| Formula | Symmetry | System | Functional | Remark | Result | experimental value |
|---|---|---|---|---|---|---|
| Al2N5Sc2Y | R-3m | - | PET-MAD-S 1.6+D3(BJ) (machine-learned potential) | - | lowest optical phonon at the zone centre (negative if imaginary) 107.0 cm⁻¹ | - |
| ordered Mo0.5W0.5Te2 | - | 2D sheet | DFT (LDA) | - | lowest optical phonon at the zone centre (negative if imaginary) 74.87 cm⁻¹ | - |
| TaRe2 | I4/mmm | - | PET-OMat-S (machine-learned potential) | - | lowest optical phonon at the zone centre (negative if imaginary) 103.2 cm⁻¹ | - |
| CFKO3Sr | P-6m2 | +0.75% axial strain in the [0001] direction | DFT-PBEsol | - | lowest optical phonon at the zone centre (negative if imaginary) 65.47 cm⁻¹; mean electronic relative permittivity 2.367; long-wavelength refractive index (mean over directions) 1.539; birefringence (extraordinary less ordinary index) -0.122 | unstrained CFKO3Sr (P-6m2): size of the birefringence = 0.1117 (at 532 nm, refractive indices measured at five wavelengths) |
| half-Heusler NbRuSb | F-43m | - | rVV10 | - | lowest optical phonon at the zone centre (negative if imaginary) 174.6 cm⁻¹ | - |
| BaBiCa | I4/mmm | - | SevenNet-0 (machine-learned potential) | - | lowest optical phonon at the zone centre (negative if imaginary) 26.13 cm⁻¹ | - |
| ScGaAl2N4 | Cm | - | DFT-PBE | - | lowest optical phonon at the zone centre (negative if imaginary) 172.7 cm⁻¹; mean electronic relative permittivity 5.567; long-wavelength refractive index (mean over directions) 2.360 | - |
| FH2La | P6/mmm | - | PW91 | - | lowest optical phonon at the zone centre (negative if imaginary) 74.67 cm⁻¹ | - |
| Ba2O6SnZr | P4/mmm | (110) biaxial strain, ε = +2.4% | DFT-PBEsol | - | lowest optical phonon at the zone centre (negative if imaginary) 64.12 cm⁻¹; mean electronic relative permittivity 4.739; long-wavelength refractive index (mean over directions) 2.177 | - |
| Hg3Sb | Pmmm | - | DFT-PBEsol | - | lowest optical phonon at the zone centre (negative if imaginary) -35.31 cm⁻¹ | - |
| HfSiGe2 | P-4m2 | - | PET-OMat-S (machine-learned potential) | - | lowest optical phonon at the zone centre (negative if imaginary) 51.08 cm⁻¹ | - |
| Ag2ZnO4 | I41/amd | - | DFT-PBEsol | - | lowest optical phonon at the zone centre (negative if imaginary) 68.54 cm⁻¹ | - |
| MoNa2O6Re | R-3 | - | MACE-MPA-0 (machine-learned potential) | - | lowest optical phonon at the zone centre (negative if imaginary) 48.31 cm⁻¹ | - |
| Cl2P2PtZr | Pm | - | PBE+D3(BJ) | - | lowest optical phonon at the zone centre (negative if imaginary) -57.99 cm⁻¹ | - |
| ordered Sn0.5Si0.5C | P63mc | ε_biax = -2.4% in the (0001) plane, all other strains zero | DFT-PBE | - | lowest optical phonon at the zone centre (negative if imaginary) 81.37 cm⁻¹ | - |
| corderoite (Cl2Hg3S2) | I213 | 2 GPa | PET-OMAD-S (machine-learned potential) | - | lowest optical phonon at the zone centre (negative if imaginary) 26.94 cm⁻¹ | - |
| GaBP2 | R3m | - | PBE+D3 | - | lowest optical phonon at the zone centre (negative if imaginary) 142.4 cm⁻¹ | - |
| Ge5Si | P3m1 | (0001) biaxial strain, ε = -1% | Tersoff (force field) | - | lowest optical phonon at the zone centre (negative if imaginary) 95.57 cm⁻¹ | - |
| H2LiMg | P4/mmm | - | vdW-DF | - | lowest optical phonon at the zone centre (negative if imaginary) -345.9 cm⁻¹ | - |
| Fe7Ru | P-6m2 | - | PET-OMat-S (machine-learned potential) | - | lowest optical phonon at the zone centre (negative if imaginary) 134.5 cm⁻¹ | - |
| anatase-type ZrO2 | I41/amd | - | DFT-PBEsol | - | lowest optical phonon at the zone centre (negative if imaginary) 126.9 cm⁻¹; mean electronic relative permittivity 4.477; long-wavelength refractive index (mean over directions) 2.116; birefringence (extraordinary less ordinary index) -0.048 | ZrO2 (baddeleyite, P21/c): size of the birefringence = 0.07 (greatest minus least index); ZrO2 (phase not stated): electronic permittivity = 4.8 (from refractive index squared), refractive index = 2.2 (mean index) |
| Mg2AsI | R3m | at 2 GPa | PET-OMAD-S (machine-learned potential) | - | lowest optical phonon at the zone centre (negative if imaginary) 37.23 cm⁻¹ | - |
| Al2ScN3 | P3m1 | +4.5% uniaxial strain along [1-100], other dimensions held | DFT-PBEsol | - | lowest optical phonon at the zone centre (negative if imaginary) 84.65 cm⁻¹; mean electronic relative permittivity 5.598; long-wavelength refractive index (mean over directions) 2.366 | - |
| Mn3ZnN | Pm-3m | - | BLYP | not the ground state; doubtful | lowest optical phonon at the zone centre (negative if imaginary) 155.7 cm⁻¹ | - |